DFT results

formula, space group, system, method, V/N [Å³ per atom], measured
ordered TiSi₀.₆₂₅Ge₀.₃₇₅, P2/m, +3% uniaxial strain along [001], DFT-PBEsol, 15, -
lithium iron(II) phosphate (LiFePO₄), I-4, no spin, DFT-PBE, 12, "LiFePO4 (Pnma): volume 10.40 Å³/atom (293 K, diffraction)"
Cd₃ZnTe₂Se₂, Amm2, -, vdW-DF-cx, 30, -
ZnSn3O4, I4mm, -, MACE-MPA-0+D3(BJ) (machine-learned potential), 18, -
Hf₃Pb₃C₄Ge₂, P3m1, -, r2SCAN+rVV10, 20, -
TaNbNi₂Al₄, Cm, at 7.5 GPa, DFT-PBEsol, 14, -
AgCu₂Sn, R-3m, at 4.5 GPa, DFT-r2SCAN, 15, -
HgZnSn₂O₆, R3, -, PET-OMAD-S (machine-learned potential), 12, -